Task: estimate the PET-MAD-S 1.6 (machine-learned potential) result for Hg3PtSe3Te (P4/mmm, no. 123).
Answer: cell volume per atom 23.3 Å3/atom

Q: What does PBE give for thortveitite (Sc2Si2O7) (C2/m) (remark: doubtful)?
A: The hole conductivity effective mass (directional harmonic mean) is 3.247 m₀.

Task: estimate the PBEsol+D3(BJ) result for LiNa3S4 (P3m1, no. 156) ((0001) plane strained biaxially by +1%).
Answer: strain energy per atom 1.026 meV/atom and average of the two in-plane principal stresses (tension taken as positive) 0.836 GPa

Q: What does PBEsol give for anatase (TiO2)?
A: The Hill-averaged shear modulus G_H is 57.89 GPa, the Hill-averaged Young's modulus is 157.8 GPa, the relative energy E_rel (reference: C2/c structure) is -124.2 meV/atom, the ν (Hill average) is 0.363 and the longitudinal sound velocity v_l (polycrystalline) is 8.293 km s⁻¹.
Experiment gives TiO2 (rutile, P42/mnm) a shear modulus of 113.1 GPa, a Poisson's ratio of 0.28 and a longitudinal speed of sound of 9.26 km/s (polycrystal, Hill average from single-crystal data). Experiment gives TiO2 (tetragonal) a Young's modulus of 283 GPa.

Task: estimate the PBE result for AlInSb2 (R3m, no. 160) (lattice fixed to that of GaAlSb2).
Answer: stiffness matrix element C33 107.9 GPa, stiffness matrix element C44 20.60 GPa, ν (Hill average) 0.338, longitudinal sound velocity v_l (polycrystalline) 4.269 km s⁻¹, isotropic aggregate V_S 2.114 km s⁻¹ and elastic Debye temperature θ_D 227.0 K

Task: estimate the rev-vdW-DF2 result for B2NSb (P3m1, no. 156).
Answer: D(E) averaged from about 0.2 eV below to about 0.2 eV above E_F 0.245 states/eV per atom

Q: What does PBEsol give for cubic AlAs?
A: The relative permittivity ε_r (electronic contribution, averaged over directions) is 9.597, the long-wavelength refractive index n_∞ averaged over polarisation directions is 3.098 and the Δn (n_e − n_o) is 0.000.
As measured, it has an electronic permittivity of 8.18 (zincblende) and a refractive index of 3.3 (zincblende, at 500 nm).

Task: estimate the LDA result for Zn4MgO5 (I-4m2, no. 119) (uniaxial strain ε = -1.5% along [001]).
Answer: computed minimum direct energy gap 1.063 eV
In experiments on Zn0.8Mg0.2O (alloy, Fm-3m), the smallest direct gap is 4.73 eV (film, abstract says band gap).

Task: estimate the r²SCAN+D3(BJ) result for β-Ge3N4 (P63/m) (-1% biaxial strain in the (0001) plane).
Answer: electron band mass 0.24 m₀

Q: What does PBE give for InNi4Si (P-6m2, no. 187)?
A: The cell volume per atom is 12.5 Å3/atom.

Q: What does PBE give for YLaO3 (P3m1, no. 156) (remark: without LO-TO splitting)?
A: The ω_max(Γ) is 479 cm-1.

Task: estimate the r2SCAN result for Al2AsSb (P3m1, no. 156).
Answer: Hill-averaged shear modulus G_H 36.48 GPa, Hill-averaged Young's modulus 91.93 GPa, stiffness matrix element C11 116.3 GPa, stiffness matrix element C12 41.36 GPa and stiffness matrix element C13 30.16 GPa